Calculated properties

DFT (r2SCAN) predicts that Co4 H1 Ni5 [I4/mmm, #139] has an atomic volume of 9.8 A^3/atom. r2SCANh predicts that Ra2YBiO6 [Fm-3m] has an atomic volume of 16.2 A^3/atom. r2SCAN+rVV10 predicts that Cl4 Cu2 Zn1 [I-4, #82] has an atomic volume of 20.7 A^3/atom. DFT (PBE) predicts that Ba1 F6 Ge1 [R-3m, #166] has an atomic volume of 14.6 A^3/atom. Measurements on Ba1 F6 Ge1 (R-3m) find a volume of 13.63 Å³/atom (diffraction). r2SCANh gives O6 Pb1 Ra2 Ti1 [Fm-3m, #225] an atomic volume of 14.5 A^3/atom. DFT (r2SCAN) gives rock-salt LiCl [Fm-3m, #225] an atomic volume of 16.8 A^3/atom. As measured, it has a volume of 17.00 Å³/atom (diffraction). r2SCAN+U gives Rb7Fe2F11 [Cmmm] an atomic volume of 19.3 A^3/atom. DFT (r2SCAN) predicts that Ba2 O9 Sr1 Y4 [R3, #146] has an atomic volume of 16.7 A^3/atom. DFT (r2SCAN) gives Co3 Ga1 [P6_3/mmc, #194] an atomic volume of 11.4 A^3/atom. DFT (r2SCAN) predicts that Ag5 B2 Mn2 Pt1 [Pmmn, #59] has an atomic volume of 13.7 A^3/atom. DFT (r2SCAN) predicts that Pr3Ru3I [P-62m] has an atomic volume of 30.0 A^3/atom. r2SCAN+U gives Ba5 Co5 O14 [C2, #5] an atomic volume of 13.8 A^3/atom. DFT (r2SCAN) gives Bi1 Te1 Tl2 [I4/mcm, #140] an atomic volume of 32.7 A^3/atom. DFT (r2SCAN) gives Al2 Co2 Fe1 Ti1 [Imm2, #44] an atomic volume of 11.8 A^3/atom. DFT (r2SCAN) gives Cs3Hg13 [Fm-3m] an atomic volume of 39.8 A^3/atom. DFT (PBE) predicts that Al2 O12 W3 [R32, #155] has an atomic volume of 15.8 A^3/atom. r2SCAN+rVV10 predicts that Cs1 F4 I1 O2 [P-1, #2] has an atomic volume of 17.3 A^3/atom. DFT (r2SCAN) gives Mn2Au5 [C2/m] an atomic volume of 16.8 A^3/atom. In the lab, it shows a volume of 16.67 Å³/atom (diffraction). hybrid DFT (HSE06) gives K2RuSbO6 [R-3] an atomic volume of 15.0 A^3/atom. DFT (r2SCAN) gives Li2 O7 Pd2 Pt1 [C2/m, #12] an atomic volume of 10.9 A^3/atom. r2SCAN+rVV10 predicts that B2 Cd1 Cr1 F8 [P-1, #2] has an atomic volume of 14.3 A^3/atom. r2SCAN+rVV10 predicts that Cl3 Cs1 Ge1 [P2_12_12_1, #19] has an atomic volume of 31.2 A^3/atom. r2SCAN+U+rVV10 predicts that Cl6 Cs1 Mo1 V1 [P3m1, #156] has an atomic volume of 29.9 A^3/atom. r2SCAN+D4 predicts that Br7 Ga1 Ge2 [C2/m, #12] has an atomic volume of 32.9 A^3/atom. hybrid DFT (HSE06) gives Mg1 O6 Ti2 Zn1 [R3, #146] an atomic volume of 10.2 A^3/atom. r2SCAN+rVV10 gives Tl2HgTiSe4 [Fddd] an atomic volume of 29.1 A^3/atom. r2SCAN+D3 predicts that Cu6 I4 S1 [P3m1, #156] has an atomic volume of 23.1 A^3/atom. DFT (r2SCAN) predicts that Ir2Zn3Sn [Cmcm] has an atomic volume of 17.7 A^3/atom. DFT (r2SCAN) gives Br3 K1 Mg1 [Pnma, #62] an atomic volume of 28.7 A^3/atom. r2SCAN+rVV10 predicts that C1 Gd2 [R-3m, #166] has an atomic volume of 23.1 A^3/atom. DFT (PBE) predicts that As1 Co1 Sc1 [Pnma, #62] has an atomic volume of 15.1 A^3/atom. DFT (PBE) predicts that H1 Na1 [P6_3/mmc, #194] has an atomic volume of 16.6 A^3/atom. Measurements on H1 Na1 (Fm-3m) find a volume of 14.53 Å³/atom (diffraction).